Calculated properties

| compound | space group | system | theory | remark | result | experiment |
|---|---|---|---|---|---|---|
| BaNi2Bi2O8 | R-3 | - | DFT (PBE) | - | average DOS within approximately ±0.4 eV of the Fermi level 0.399 states/eV per atom; spin polarization ratio near the Fermi energy 44.43 %; largest local magnetic moment (spin contribution) 0.644 Bohr magnetons | - |
| In3PAsSb | Cm | - | DFT (PBEsol) | doubtful | Debye temperature Θ_D from the average sound velocity 234.4 K | - |
| LaCo2Ge2 | I4/mmm | (101) surface, 3.8 Å film | DFT (r2SCAN) | - | average DOS within approximately ±0.2 eV of the Fermi level 0.418 states/eV per atom | - |
| AuCrS2 | R-3m | (11-20) surface, 7.1 Å film | DFT (PBE) | - | CBM depth below vacuum 4.89 eV | - |
| TiWAl6(0 1 0) surface | C2/m | thickness t = 7.6 Å | EAM (force field) | - | surface energy γ 1.06 J m⁻² | - |
| rock-salt LuS(0 0 1) surface | Fm-3m | thickness t = 15.9 Å | r2SCAN+D3(BJ)+SOC | - | average DOS within approximately ±0.2 eV of the Fermi level 0.327 states/eV per atom | - |
| SnWS3Se | P3m1 | P-for-Se substitution, on 1 of 4 sublattice sites | DFT (LDA) | doubtful: it includes the strain energy of another functional's geometry | substitution energy E_sub 1.02 eV | - |
| MgZn3O4 | Pm-3m | neutral O vacancy (next to 6 Zn), supercell size: 32 atoms | DFT (r2SCAN) | - | calculated largest E_g near the Fermi energy 2.008 eV; calculated HOMO-LUMO energy gap ΔE_HL 2.008 eV | MgZn3O4 (alloy, P63mc): band gap = 3.83 eV (film, optical absorption) |